Simulation summary

monoclinic GeSi2N4 [Pm, No. 6], +2% uniaxial strain along [010], other dimensions held / LDA / theoretical band gap: 3.50 eV
monoclinic ordered In0.25Al0.75P [Pm, No. 6], at 0.5 GPa / PBEsol / atomic volume: 21.4 A^3/atom
monoclinic YScIn2N4 [Cm, No. 8] / PBE / ΔE relative to the C2/m configuration: 8.066 meV/atom
rhombohedral BiFeO3 [R3c], +3.6% biaxial strain in the (0001) plane / PBEsol / out-of-plane strain normal to (0001): -2.646 %
orthorhombic ordered PbS0.5Se0.5 [Pmmn, No. 59], at 1.5 GPa / r2SCAN+rVV10+SOC / atomic volume: 26.7 A^3/atom
Ga4N3Cl3, sheet, -2% uniaxial strain along a shortest lattice vector / LDA / harmonic mean of the directional hole effective masses: 2.042 m0 / energy relative to the unstrained structure: 4.704 meV/atom / σ_2D (uniaxial, tensile positive): -2.858 N/m
TiNbC2 [P4/mmm], +4.5% biaxial strain in the (001) plane, other dimensions held / PBE+SOC / theoretical band gap: 0.00 eV
trigonal ordered In0.5Al0.5As0.5Sb0.5 [P3m1, No. 156] / LDA / formation energy from the elements: -0.17 eV/atom
trigonal AlYO3 [P3m1, No. 156], +2% biaxial strain in the (0001) plane / PBEsol / static ε_r: 15.6; vs lab value: unstrained AlYO3 (Pnma): static permittivity 16 (298 K)
monoclinic Si2GeO6 [C2, No. 5], -3% biaxial strain in the (001) plane / vdW-DF2 / theoretical lowest direct bandgap: 4.162 eV
rock salt gallium mononitride [Fm-3m, No. 225] / GFN1-xTB (tight binding) / bulk modulus: 115 GPa; vs lab value: bulk modulus 208 GPa (NaCl type, bulk material, high-pressure phase, high-pressure X-ray diffraction)
Ga8P7Sb [Cm] / PBE+D3(BJ) / electron effective mass: 0.10 m0
monoclinic Ni3PdSi4 [Pm, No. 6], +2.4% uniaxial strain along [010], other dimensions held / GFN1-xTB (tight binding) (remark: doubtful: it relaxed to a cell whose proportions differ from the given one's by over 8%) / energy relative to the unstrained structure: 3.161 meV/atom / uniaxial stress (tension positive): 2.720 GPa
TaNb3Se8 [P2/m], -1.5% uniaxial strain along [100] / PBEsol / atomic volume: 21.1 A^3/atom
orthorhombic In4N3As [Pmm2, No. 25] / PBEsol (remark: doubtful: it includes the strain energy of another functional's geometry) / formation energy from the elements: 0.08 eV/atom
tetragonal In3AsSb2 [I-4m2, No. 119], +2.25% biaxial strain in the (001) plane / PBEsol / atomic volume: 33.1 A^3/atom
hexagonal Ba2CuSe3 [P-6, No. 174] / PET-OMat-S (machine-learned potential) / atomic volume: 40.5 A^3/atom
rhombohedral ScCdInO4 [R3m, No. 160], +1.6% biaxial strain in the (0001) plane / PBEsol / energy relative to the unstrained structure: 5.311 meV/atom / average of the two in-plane principal stresses (tension taken as positive): 3.989 GPa
h-BN [P63/mmc], -4.5% biaxial strain in the (0001) plane, other dimensions held / HSE06@PBE / theoretical band gap: 5.28 eV; vs lab value: unstrained BN (hexagonal, P63/mmc): band gap 6.4 eV (approximate)
SnWTe8 [P422] / PBE / atomic volume: 35.3 A^3/atom
orthorhombic ordered TiNb0.5Ta0.5Si2 [Pmmm, No. 47] / WC / theoretical band gap: 0.00 eV
CHf2O6 [C2] / PBEsol / formation energy from the elements: -2.59 eV/atom
monoclinic ordered Mg0.5Cd0.25Zn0.25O [Pm, No. 6] / MACE-MPA-0 (machine-learned potential) / modulus of rigidity (Hill average): 33.69 GPa / polycrystalline Young's modulus (Hill): 91.02 GPa / isotropic Poisson ratio (VRH): 0.351 / speed of sound (longitudinal, polycrystalline): 5.688 km s⁻¹ / transverse acoustic velocity v_T in polycrystalline form: 2.727 km s⁻¹ / Debye temperature from elastic constants: 385.3 K
4H-carborundum [P63mc, No. 186], started as P63mc / vdW-DF-C09 / atomic volume: 10.6 A^3/atom; vs lab value: SiC (R3m): volume 10.33 Å³/atom (diffraction)
rhombohedral ordered Hg0.5Zn0.5Te [R3m, No. 160] / Stillinger-Weber (force field) / atomic volume: 30.9 A^3/atom
Sr2NbHfO6 [P4/mmm] / MACE-MPA-0 (machine-learned potential) / formation energy from the elements: -3.20 eV/atom
monoclinic ordered In0.5Ga0.5Sb0.25As0.75 [Pm, No. 6] / MACE-MPA-0+D3(BJ) (machine-learned potential) / lowest ω_opt(Γ) (< 0 if imaginary): 48.50 cm-1
pyrite-type TiO2 [Pa-3], at 3 GPa / PBEsol / unit-cell edge length a: 4.830 Å / mass density: 4.707 g/cm³ / average nearest-neighbor distance: 1.973 Å / mean bond length between the Ti site and its 6 nearest neighbours: 1.973 Å; vs lab value: TiO2 (tetragonal 4/mmm) at ambient pressure: density 4250 kg/m³, or 4.25 g/cm³ (single crystal)
cubic MnCoSe [F-43m, No. 216] / PBEsol / atomic volume: 14.1 A^3/atom
MoReS2Se2 [Cm], +3% biaxial strain in the (100) plane / PBE+D3(BJ) / longest center-to-vertex distance in the Se coordination polyhedron: 2.603 Å / out-of-plane strain normal to (100): -2.383 %
tetragonal ordered AgIn0.5Ga0.5S2 [I-4, No. 82], +3.6% shear strain between [001] and [100] / PET-OMAD-S (machine-learned potential) / energy relative to the unstrained structure: 2.100 meV/atom / τ: 0.855 GPa
InGa3Se4 [P3m1] / PBE+D3(BJ) / unit-cell edge length a: 3.836 Å / lattice parameter c: 16.07 Å / mass density: 5.189 g/cm³ / average nearest-neighbor distance: 2.517 Å / shortest bond length from Ga to its first coordination sphere: 2.453 Å / longest center-to-vertex distance in the Ga coordination polyhedron: 2.613 Å